Computed values

MgAl2SiN4 [Pc] by r2SCAN+rVV10 → bulk modulus B 201 GPa
FeMoP [Pnma] by r2SCAN (remark: the magnetic order is undecided) → max. atomic moment 0.44 μ_B, magnetic polarization J 0.00 T, abs((N_↑ − N_↓)/(N_↑ + N_↓)) at E_F 0.00 %, ferromagnetic stabilization energy relative to the lowest competing magnetic order -4 meV per magnetic atom
CsY2Au6 [P6/mmm] by r2SCAN → bulk modulus B 53 GPa
Y3SbO6 [C2/c] by HSE06 → theoretical E_g (direct) 3.48 eV, density 5.33 g/cm^3
Cd7Mg8AgTe16 [P1] by r2SCAN → volume 34.3 Å³ per atom
Ta7NaGe7Sb7 [P4/nmm] by r2SCAN+rVV10 → volume 19.6 Å³ per atom
V2AlLa2Na2O10 [I4/mmm] by r2SCAN → ΔE_f -3.03 eV/atom
Nb4Ti2N3Cl6 [C2/m] by r2SCAN+D4 → E_exf 13.3 meV/Å², non-dispersion part of the exfoliation energy 2.9 meV/Å²
BeZnO2 [Pna21] by r2SCAN → density 4.89 g/cm^3, energy above the lowest-energy combination of other phases 27 meV per atom, cohesive energy per atom 4.99 eV/atom
PrLiO2(11-1) slab [P21/c] by r2SCAN → E_surf 0.90 J/m2
Ag2PO3F [C2/c] by r2SCAN → volume 13.4 Å³ per atom; vs expt.: volume 13.63 Å³/atom (293 K, diffraction)
VSrTlO5 [C2/c] by r2SCAN → energy above the lowest-energy combination of other phases 14 meV per atom